Simulation summary

MACE-MPA-0 (machine-learned potential) gives monoclinic Sn₂GeSiO₈ in #10 (-3% isotropic strain within the (001) plane) a volume per atom of 10 Å3/atom. PBEsol predicts that rock-salt RbBr has a volume per atom of 40 Å3/atom. When it is measured, the volume is 40.65 Å³/atom (diffraction). SevenNet-l3i5 (machine-learned potential) gives Zn2SSe in P4/mmm a volume per atom of 18 Å3/atom. MACE-MPA-0 (machine-learned potential) gives monoclinic Sn₂Si₃C₅ in #8 (-1.2% uniaxial strain parallel to [010]) a volume per atom of 13 Å3/atom. PBEsol gives orthorhombic InAl₃P₂As₂ in #25 (+1.5% isotropic strain within the (010) plane) a volume per atom of 23 Å3/atom. MACE-MPA-0 (machine-learned potential) gives InAlPAs in R3m a volume per atom of 25 Å3/atom. EAM (force field) gives orthorhombic Pd-Ni compound Pd₅Ni₃ in #35 a volume per atom of 14 Å3/atom. PBE gives orthorhombic niobium tungsten sulfide (NbWS₄) in #65 a volume per atom of 20 Å3/atom. rev-vdW-DF2 predicts that rhombohedral GeMoCSn in #160 has a volume per atom of 18 Å3/atom. SevenNet-0 (machine-learned potential) predicts that CeZr in R-3m (+1.5% biaxial strain in the (0001) plane) has a volume per atom of 25 Å3/atom. WC gives orthorhombic Ba₂OI₂ in #65 (-2% uniaxial strain parallel to [010]) a volume per atom of 33 Å3/atom. MACE-MPA-0 (machine-learned potential) predicts that hexagonal Au-Cd-In-Sn compound Au₂CdInSn in #187 has a volume per atom of 24 Å3/atom. PBE gives orthorhombic scandium platinum silicide (Sc₂Pt₃Si₂) in #55 a volume per atom of 16 Å3/atom. In experiments on Sc2Pt3Si2 (Pbam), the volume is 15.87 Å³/atom (298 K, diffraction). PBE+D3(BJ) predicts that MoReS4 in P-6m2 has a volume per atom of 17 Å3/atom. PBEsol gives Mo in Im-3m (at 5 GPa) a volume per atom of 15 Å3/atom. As measured, Mo (Im-3m) at ambient pressure has a volume of 15.57 Å³/atom (diffraction). MACE-MPA-0 (machine-learned potential) predicts that Mn2Co3Pd3 in P-4m2 has a volume per atom of 13 Å3/atom. r2SCAN gives rhombohedral barium lanthanum titanium oxide (BaLa₂TiO₆) in #155 (at 2 gigapascals) a volume per atom of 17 Å3/atom. r2SCAN+D3(BJ)-ATM predicts that trigonal SnSi₅C₆ in #156 (-1.5% uniaxial strain parallel to [0001]) has a volume per atom of 11 Å3/atom. PET-MAD-S 1.6 (machine-learned potential) predicts that rhombohedral calcium palladium oxide (Ca₄PdO₆) in #167 (-1.2% isotropic strain within the (0001) plane) has a volume per atom of 12 Å3/atom. PET-OMAD-S (machine-learned potential) predicts that 2H-InAs (+2% uniaxial strain parallel to [1-100]) has a volume per atom of 29 Å3/atom. Experimentally, unstrained InAs (F-43m) has a volume of 27.79 Å³/atom (diffraction). r2SCAN predicts that tetragonal La-Co-In compound La₂CoIn₈ in #123 has a volume per atom of 25 Å3/atom. r2SCAN predicts that trigonal magnesium zinc selenide (MgZnSe₂) in #156 has a volume per atom of 24 Å3/atom. r2SCAN+rVV10 predicts that ZnO in P42/mnm has a volume per atom of 12 Å3/atom. In the lab, ZnO (P63mc) shows a volume of 11.90 Å³/atom (293 K, diffraction). PBEsol predicts that Tl2SbBi in P4/mmm (+2% uniaxial strain along [001]) has a volume per atom of 29 Å3/atom. MACE-MPA-0 (machine-learned potential) predicts that Ti3P-type Nb₃Si has a volume per atom of 17 Å3/atom. As measured, it has a volume of 16.95 Å³/atom (diffraction). PET-OMat-S (machine-learned potential) gives AuCuIn8 in C222 a volume per atom of 25 Å3/atom. PBEsol gives trigonal strontium aluminum tin hydride (SrAlSnH) in #156 a volume per atom of 22 Å3/atom. GFN1-xTB (tight binding) gives orthorhombic calcium titanium oxide (CaTi₂O₄) in #63 a volume per atom of 7 Å3/atom. In experiments on it, the volume is 10.87 Å³/atom (diffraction). PET-MAD-S 1.6 (machine-learned potential) predicts that monoclinic cesium rubidium iodide (CsRbI₈) in #7 (-2% isotropic strain within the (001) plane) has a volume per atom of 46 Å3/atom. MACE-MPA-0 (machine-learned potential) predicts that cubic protactinium antimonide (Pa₃Sb₄) in #220 (+0.5% uniaxial strain parallel to [110]) has a volume per atom of 27 Å3/atom. PBE+U gives Ga2CrO5 in Cmcm a volume per atom of 11 Å3/atom. PET-MAD-S 1.6 (machine-learned potential) gives Mo4Ag in Fmmm a volume per atom of 16 Å3/atom.